Computed values

Compound	Symmetry	System	Functional	Result	experiment
K3O8Ta	No. 121	Rb substitutional on K (4-fold site), 1 in every 6 substituted	r²SCAN	lattice constant a 6.866 Å; lattice constant c 7.781 Å; mean distance from the doped site to its 4 nearest neighbours 2.769 Å; change in volume per atom 1.794 %	-
GeBiSbTe4	-	sheet	PBEsol	lattice constant a 4.217 Å; height between the outermost atoms 11.01 Å	-
KLi6NaO8Pb2	No. 1	Ag substitutional on Li (site 5 of 6), 1 in every 12 substituted	r²SCAN	lattice constant a 5.886 Å; lattice constant b 6.075 Å; lattice constant c 6.846 Å; mean distance from the doped site to its 4 nearest neighbours 2.283 Å; change in volume per atom 2.801 %	-
cadmium diphosphide (CdP2)	No. 33	-	r²SCAN	lattice constant a 9.936 Å; lattice constant b 5.434 Å; lattice constant c 5.198 Å	a = 9.9, b = 5.408, c = 5.171 Å (diffraction, on the paper's own axes)
CN2Nb3	No. 187	-	PBE	lattice constant a 2.993 Å; lattice constant c 8.614 Å; density 7.921 g/cm³; mean distance to the nearest neighbour 2.233 Å; shortest distance between two atoms 2.227 Å	-
Se5Te3W4	No. 156	I substitutional on Te (site 2 of 3), 1 in every 9 substituted	PBE+D3(BJ)	lattice constant a 3.351 Å; lattice constant c 26.26 Å; change in volume per atom -0.160 %	-
B4CrFe	No. 187	-	PBEsol	lattice constant a 2.773 Å; lattice constant c 6.925 Å	-
C2HgPbTi4	No. 187	Ge substitutional on Pb, 1 in every 4 substituted	PBEsol	lattice constant a 3.120 Å; lattice constant c 13.77 Å; mean distance from the doped site to its 12 nearest neighbours 3.020 Å; change in volume per atom -1.802 %	-
Hf2SSe3	No. 156	I substitutional on S, 1 in every 4 substituted	PBE+D3(BJ)	lattice constant a 3.695 Å; lattice constant c 12.34 Å; mean distance from the doped site to its 3 nearest neighbours 2.940 Å; change in volume per atom 2.902 %	-
Cd2SnGeO6	R3	-	PBE	lattice constant a 5.471 Å; lattice constant c 13.68 Å	-
Sn3Si2	Cm	-	r²SCAN	lattice constant a 14.27 Å; lattice constant b 4.329 Å; lattice constant c 10.57 Å	-
CuAu-ordered AsGa2Sb	No. 115	-	r²SCAN	lattice constant a 4.173 Å; lattice constant c 5.909 Å	-
FeNi3	-	(111) slab, roughly 8 angstroms thick	PBE	lattice constant a 5.008 Å; mean distance to the nearest neighbour 2.451 Å; height between the outermost atoms 6.077 Å	-
C4HfZr3	No. 221	-	PBEsol	lattice constant a 4.655 Å	-
La5O9Y	No. 156	-	PBE	lattice constant a 3.904 Å; lattice constant c 18.42 Å	-
CSi7	No. 38	-	PBE	lattice constant a 3.663 Å; lattice constant b 7.394 Å; lattice constant c 10.44 Å	-